rhombohedral Cd1 Hg1 Se1 Te1 (11-20) (space group R3m, No. 160), film 8.9 angstroms in thickness; PBEsol; specific surface energy 0.2 J/m²
trigonal C6 Mo1 Si4 W1 (space group P3m1, No. 156), aluminum on the silicon site (AlSi) (site 1 of 4), 1/16 substitution; PBEsol; average DOS within approximately ±0.4 eV of the Fermi level 0.302 states/eV per atom
orthorhombic AgInSe2 (010), film 12.8 angstroms in thickness; HSE06; calculated minimum direct band gap 1.683 eV [expt.: bulk AgInSe2 (I-42d): band gap 1.2 eV (powder, optical band gap)]
Sr3Al3Ge2SbO14 (space group P321), Ag substituting for Sr, 1 in 6; PET-OMat-S (machine-learned potential); substitutional energy 7.4 eV
A15 Nb3Al, iridium on the aluminum site (IrAl), 1/8 substitution; r2SCAN+SOC; average DOS within approximately ±0.4 eV of the Fermi level 1.069 states/eV per atom
cubic Al2 Ni1 W1 (space group Fm-3m, No. 225), manganese on the nickel site (MnNi), dopant: Mn, 25%; PBEsol; length of lattice vector a 6.025 Å; ⟨d⟩ from the doped site to its 8 NNs 2.643 Å; relative variation of the volume per atom 0.981 %
trigonal Al6 Cu1 Pt3 (11-20) (space group P3m1, No. 156), film 4.2 angstroms in thickness; r²SCAN; calculated bandgap 0.0 eV
Rb2WClI4Br (space group I4mm); PET-MAD-S 1.6 (machine-learned potential); formation energy per atom -1.1 eV per atom